First-principles data

PBE0@PBE predicts that orthorhombic KBiZr₂O₆ (Pmm2, no. 25) (ε = +3.6% along [010], all other strain components zero) has a computed smallest valence-to-conduction band gap at the same k-point of 5.293 eV. HSE06@PBE gives a sheet of W2Mo2Se3STe4 (+1.5% biaxial strain in its plane) (remark: doubtful) an ionisation energy of 5.62 eV. r2SCAN+D3(BJ) predicts that trigonal ordered Ga₀.₅Al₀.₅Se₀.₅S₀.₅ (P3m1, no. 156) ((0001) plane strained biaxially by +2.4%, remaining dimensions unchanged) has a computed energy gap of 1.55 eV. Experiment gives LaAg (Pm-3m) a C11 of 60.3 GPa (270 K, elastic constant measurement), a C12 of 43.2 GPa (270 K, elastic constant measurement) and a C44 of 20.9 GPa (270 K, elastic constant measurement). PET-OMAD-S (machine-learned potential) gives cubic LaAg (Pm3̄m, no. 221) a G_VRH of 8.74 GPa, an isotropic Young's modulus in the Voigt–Reuss–Hill (VRH) scheme of 24.92 GPa, a C11 of 59.01 GPa, a C12 of 54.02 GPa, a C44 of 18.82 GPa and a VRH Poisson's ratio of 0.425. Experimentally, unstrained BP (F-43m) has a band gap of 2.1 eV (indirect). HSE06@PBE predicts that c-boron monophosphide (+3% uniaxial deformation along [111]) has a computed energy gap of 1.91 eV. PBE predicts that orthorhombic ordered Ge₀.₅Si₀.₅O₂ (Cmmm, no. 65) (+2% uniaxial deformation along [010]) has an E_strained − E_unstrained of 4.310 meV atom⁻¹ and a longitudinal stress in uniaxial tension (+) or compression (−) of 7.899 GPa. MS2 predicts that a nanosheet of BiSb₃Se₆ (in-plane εxx = εyy = +2.25%) has a computed energy gap of 0.49 eV. Stillinger-Weber (force field) gives trigonal ordered Hg₀.₅Zn₀.₅Se (P3m1, no. 156) (remark: without LO-TO splitting) a highest phonon wavenumber at q = 0 (without LO–TO splitting) of 323 1/cm. LDA gives germanium-II a D(E) averaged from about 0.2 eV below to about 0.2 eV above EF of 0.398 states/eV per atom and a mean magnitude of the group velocity on the Fermi surface of 13.56 10⁵ m/s. PBEsol gives orthorhombic Y₃TaO₇ (Cmme, no. 67) an energy relative to the C2221 phase of 236.2 meV atom⁻¹. PBEsol predicts that InAlPAs (P3m1) (+1% biaxial strain in the (0001) plane) (remark: doubtful) has a static dielectric constant κ of 12.7. LDA predicts that orthorhombic Bi₂FeAlO₆ (Pmm2, no. 25) (remark: not the ground state; doubtful) has an effective mass of electrons of 2.04 m₀. PBEsol gives trigonal ordered Sc₀.₅In₀.₅N (P3m1, no. 156) (+0.75% biaxial strain parallel to (0001)) an E_strained − E_unstrained of 0.978 meV atom⁻¹ and an avg. in-plane stress (+ = tension) of 1.457 GPa. In the lab, AlF3 (R-3c) shows a band gap of 11.0 eV (approximate value). PW91 predicts that cubic aluminum trifluoride has a computed smallest valence-to-conduction band gap at the same k-point of 8.534 eV. r2SCAN predicts that NbMoPt6 (P-6m2) (on the lattice of NbMoCo6) has a D(E) averaged from about 0.2 eV below to about 0.2 eV above EF of 0.648 states/eV per atom. rev-vdW-DF2 predicts that monoclinic ordered SnS₀.₁₂₅Se₀.₈₇₅ (Pm, no. 6) has a volume per atom of 26.9 A^3/atom. PBEsol gives hexagonal BiNbSe₄ (P6̄m2, no. 187) a D(E) averaged from about 0.2 eV below to about 0.2 eV above EF of 0.840 states/eV per atom. When Si0.5Ge0.5 (diamond-type random alloy, Fd-3m) is measured, the highest zone-centre phonon is 490 cm⁻¹ (film, 300 K, Raman scattering). Tersoff (force field) predicts that rhombohedral ordered Si₀.₅Ge₀.₅ (R3̄m, no. 166) (-2% uniaxial deformation along [112̄0]) (remark: without LO-TO splitting) has a highest phonon wavenumber at q = 0 (without LO–TO splitting) of 505 1/cm. LDA gives S (P3121) a frequency of the lowest Γ-point optical mode (negative values denote imaginary frequencies) of 170.1 1/cm. PBE gives orthorhombic ordered PbS₀.₄Se₀.₄Te₀.₂ (Amm2, no. 38) (remark: doubtful: the gap is so narrow that the bands may be inverted) a directionally averaged hole effective mass (harmonic mean) of 0.195 m₀. PBE gives Co2HfGe2 (Pbcm) a volume per atom of 14.1 A^3/atom. AM05 predicts that WMo3N4 (Cmce) (remark: doubtful: the cells may differ in a second way, such as a distortion that only some of them made, so their differences needn't come from the stated change) has a volume per atom of 9.8 A^3/atom. Experimentally, unstrained GaAs (zinc blende, F-43m) has an electron mass of 0.0665 m_e (cyclotron resonance). PBE gives zinc-blende GaAs (F-43m) (-1% biaxial strain in the (001) plane) (remark: doubtful: the gap is so narrow that the bands may be inverted) an effective mass of electrons of 0.01 m₀. rSCAN gives rhombohedral caesium germanium chloride (R3m, no. 160) (+1.5% uniaxial deformation along [11̄00]) a volume per atom of 31.9 A^3/atom. As measured, unstrained SiC (cubic, F-43m) has a smallest direct gap of 6.0 eV (300 K). PBEsol predicts that 3C-carborundum (+0.5% biaxial strain parallel to (001)) has a computed smallest valence-to-conduction band gap at the same k-point of 4.425 eV. PBE gives tetragonal GaAl₂As₃ (I4̄m2, no. 119) (-1% biaxial strain parallel to (001)) a frequency of the lowest Γ-point optical mode (negative values denote imaginary frequencies) of 78.95 1/cm. LDA gives a nanosheet of gallium monotelluride (in-plane εxx = εyy = +0.75%) a computed energy gap of 1.48 eV. PBEsol gives rhombohedral Zr₅C₂N₃ (R3̄m, no. 166) ((0001) plane strained biaxially by -2.25%, remaining dimensions unchanged) a computed energy gap of 0.00 eV. MACE-MPA-0 (machine-learned potential) gives cubic Fe₃Au (Pm3̄m, no. 221) an aggregate compressional wave velocity VP of 4.670 km s⁻¹, a vt (polycrystal) of 2.322 km s⁻¹ and a Debye temperature from elastic constants of 325.7 K. PET-OMAD-S (machine-learned potential) gives ZrTaGe2 (Pmm2) (-2.4% uniaxial strain along [010]) (remark: doubtful: it relaxed to a cell whose proportions differ from the given one's by over 8%) a volume per atom of 17.6 A^3/atom. MACE-MPA-0 (machine-learned potential) predicts that monoclinic Zr₃Nb₂O₁₀ (C2/m, no. 12) (-2.4% uniaxial deformation along [100]) has an E_strained − E_unstrained of 2.747 meV atom⁻¹ and a longitudinal stress in uniaxial tension (+) or compression (−) of -3.271 GPa. r2SCAN gives Sr2HfNbO6 (P4/mmm) a formation energy of -3.32 eV per atom.